First-principles data

Calculations on CdIn4P4Se (R3m) with MACE-MPA-0 (machine-learned potential) yield a volume of 27.2 Å³/atom.
With GGA-PBEsol, we obtain for MgZnSe2 (P3m1) a volume of 24.2 Å³/atom.
With r2SCAN+SOC, we obtain for Ta2Co (I4/mcm) (-3% biaxial strain in the (001) plane) a volume of 14.7 Å³/atom. In experiments on unstrained Ta2Co (I4/mcm), the volume is 15.49 Å³/atom (diffraction).
Calculations on TiP-type zirconium monoarsenide (P63/mmc) with MACE-MPA-0 (machine-learned potential) yield a volume of 20.5 Å³/atom. In the lab, it shows a volume of 20.16 Å³/atom (diffraction).
With r²SCAN, we obtain for BaLi4As2 (R-3m) a volume of 20.7 Å³/atom.
Calculations on GeCu2O4 (Fddd) ((110)-plane biaxial strain: +2%) with r²SCAN yield a volume of 11.1 Å³/atom.
With GGA-PBEsol, we obtain for zinc metagermanate (ZnGeO3) (Amm2) a volume of 14.3 Å³/atom.
Calculations on TiAs2S6 (R3) with PET-OMAD-S+D3(BJ) (machine-learned potential) yield a volume of 21.0 Å³/atom.
With SevenNet-l3i5 (machine-learned potential), we obtain for Cs3CuF6 (P-1) (remark: doubtful) a volume of 21.3 Å³/atom.
Calculations on silver nitrate (AgNO3) (R-3c) with SevenNet-l3i5 (machine-learned potential) yield a volume of 14.0 Å³/atom. Experiment gives AgNO3 (Pbca) a volume of 12.97 Å³/atom (diffraction).
Calculations on Pt4Al3Ga (Im-3m) with GGA-PBEsol yield a volume of 14.4 Å³/atom.
Calculations on Ta4GeP3 (C2) with r2SCAN+SOC yield a volume of 16.2 Å³/atom.